{"formula": "Pb6Lu2O9", "sg": "Cccm", "xc": "r²SCAN", "ΔEf [eV atom⁻¹]": -1.96}
{"formula": "ZrN", "sg": "P63/mmc", "xc": "PBEsol", "net magnetic moment μ [Bohr magnetons per atom]": 0.00}
{"formula": "HoTe", "sg": "P63/mmc", "xc": "r²SCAN", "remark": "4f levels left out", "calculated bandgap energy [eV]": 0.00}
{"formula": "PbZrS3", "sg": "Pnma", "case": "temperature: 600, bands: hse06, carriers: electrons, doping: 19", "xc": "perturbation theory (r2SCAN)", "clamped-ion permittivity ε∞ used for AMSET transport calculations": 10.8}
{"formula": "calciotantite (CaTa4O11)", "xc": "r²SCAN", "volume [Å^3/atom]": 12.9, "lab value": "volume = 12.81 Å³/atom (diffraction)"}
{"formula": "Dy6CdTiO12", "sg": "Cm", "xc": "r2SCAN, static, by perturbation theory", "powder-averaged static SHG coefficient [pm/V]": 2.67, "static SHG d_max (parallel polarizations) [pm/V]": 4.71}
{"formula": "LaAgSn2(P2S6)2", "sg": "P1", "xc": "r²SCAN", "volume [Å^3/atom]": 23.1}
{"formula": "Po3Se4", "sg": "P3121", "xc": "r2SCAN+rVV10", "volume [Å^3/atom]": 29.9}
{"formula": "Mg2TiB6", "sg": "P6/mmm", "xc": "r²SCAN", "density [g/cm3]": 3.24, "energy above the convex hull of competing phases [meV/atom]": 4, "cohesive energy Ec [eV atom⁻¹]": 5.52, "DOS at EF [per eV per atom]": 0.18}
{"formula": "NaLiMgSiS4", "sg": "Pc", "xc": "r2SCAN+rVV10", "shear modulus G [GPa]": 15, "tensile modulus [GPa]": 40}
{"formula": "vaterite CaCO3 (Cc model)", "case": "(110) facet, another cut of the same face", "xc": "r²SCAN", "remark": "may be polar", "surface formation energy [J/m2]": 1.01, "lab value": "CaCO3 (R-3c): surface energy = 0.23 J/m² (single crystal, 298 K)"}
{"formula": "Fe4AlSi3", "sg": "P4/mmm", "xc": "r²SCAN", "volume [Å^3/atom]": 10.4}
{"formula": "NaCuO2", "sg": "C2/m", "case": "temperature: 300", "xc": "Boltzmann equation in PET-MAD, on a structure that the potential relaxed and DFT didn't", "κC/(κP + κC) at 300 K (phonon BTE, ML potential) [%]": 2.00, "four-phonon scattering fraction for heat-carrying phonons at 300 K (BTE, MLIP) [%]": 14.0, "phonon mean free path at which the normalized cumulative κL reaches 0.5 (BTE with an MLFF, T = 300 K) [nm]": 25.8, "lattice thermal conductivity along the a axis at 300 K from the Boltzmann transport equation with a machine learning interatomic potential [W m⁻¹ K⁻¹]": 5.90, "bb component of the lattice thermal conductivity tensor at 300 K (BTE with MLIP force constants) [W m⁻¹ K⁻¹]": 35.06, "κL along c at 300 K (MLIP-BTE) [W m⁻¹ K⁻¹]": 7.74}
{"formula": "LiGa2SbTe2", "sg": "I-4m2", "xc": "r2SCAN+rVV10, without spin-orbit coupling, at 300 K", "electron density-of-states effective mass [m_e]": 0.11, "hole density-of-states effective mass [m_e]": 1.31}
{"formula": "YTaOsPtSb2", "sg": "Pmn21", "case": "(010) facet", "xc": "r²SCAN", "surface formation energy [J/m2]": 1.30}
{"formula": "Ni2Ge3O8", "sg": "R-3m", "xc": "r2SCAN+U", "net magnetic moment μ [Bohr magnetons per atom]": 0.00}
{"formula": "K2Cd2(SO4)3", "sg": "P213", "xc": "HSE06", "remark": "without LO-TO splitting", "ω_max(Γ) [cm^-1]": 1238}
{"formula": "NaV2Co2Sb3", "sg": "P3m1", "xc": "r²SCAN", "density [g/cm3]": 6.43, "energy above the convex hull of competing phases [meV/atom]": 36, "cohesive energy Ec [eV atom⁻¹]": 3.70}
{"formula": "MgGa2SiAs4", "sg": "I-42m", "xc": "r2SCAN+rVV10", "net magnetic moment μ [Bohr magnetons per atom]": 0.00}
{"formula": "Sc3Au3Sb4", "sg": "I-43d", "case": "temperature: 600, bands: hse06, carriers: holes, doping: 19", "xc": "r2SCAN's bands fitted to HSE06's (with spin-orbit coupling)", "Eg used (HSE06+SOC) [eV]": 0.77}
{"formula": "Lu2TiO5", "sg": "Cmcm", "xc": "r²SCAN", "volume [Å^3/atom]": 14.0}
{"formula": "TiRe4N3", "sg": "P-6m2", "case": "gap: HSE06, wavelength: 365, period: 100, width: 30, height: 150", "xc": "Meep, on r2SCAN", "365 nm extinction ratio as a wire-grid polarizer [dB]": 61.2, "pass-axis transmittance of the wire grid at 365 nm [%]": 58}
{"formula": "Te2O5", "sg": "Pna21", "case": "temperature: 300", "xc": "HSE06", "4ph share of the total scattering rate of heat-carrying phonons at 300 K (HSE06 phonon BTE) [%]": 10.2, "Λ50 at 300 K (phonon BTE, HSE06) [nm]": 28.5}
{"formula": "W2OsN", "sg": "P4/nmm", "xc": "r²SCAN", "ΔEf [eV atom⁻¹]": 0.03}
{"formula": "SiC", "sg": "P-3m1", "xc": "r²SCAN", "shear modulus G [GPa]": 192, "tensile modulus [GPa]": 448, "lab value": "SiC (α, P63mc): shear modulus = 171 GPa, Young's modulus = 400 GPa (ceramic, sintered)"}
{"formula": "LiBaMgGaS4", "sg": "I-4", "xc": "r²SCAN", "ε_inf": 4.55, "min. optical phonon freq. (Γ point) [cm^-1]": 99, "top of the phonon spectrum at Γ with the LO–TO correction applied [cm^-1]": 410, "mean polar phonon frequency [cm^-1]": 179}
{"formula": "CaTe2", "sg": "Pa-3", "xc": "HSE06", "net magnetic moment μ [Bohr magnetons per atom]": 0.00}
{"formula": "TiTaC2", "sg": "P4/mmm", "xc": "the bands' velocities (r2SCAN, with PBEsol's spin-orbit correction)", "r²SCAN intraband plasma frequency with spin-orbit coupling correction, if any [eV]": 6.35}
{"formula": "YMoN2", "sg": "Pnma", "case": "(112) facet", "xc": "r²SCAN", "work function [eV]": 3.84}
{"formula": "NaSiC2", "sg": "F-43m", "xc": "r²SCAN", "density [g/cm3]": 2.06, "energy above the convex hull of competing phases [meV/atom]": 628, "cohesive energy Ec [eV atom⁻¹]": 4.77}
{"formula": "LiCaBr5", "sg": "Pnma", "xc": "r²SCAN", "density [g/cm3]": 3.43, "energy above the convex hull of competing phases [meV/atom]": 39, "cohesive energy Ec [eV atom⁻¹]": 2.92}
{"formula": "SbClF6", "sg": "C2/m", "xc": "r2SCAN+rVV10", "density [g/cm3]": 3.64, "energy above the convex hull of competing phases [meV/atom]": 90, "cohesive energy Ec [eV atom⁻¹]": 3.09}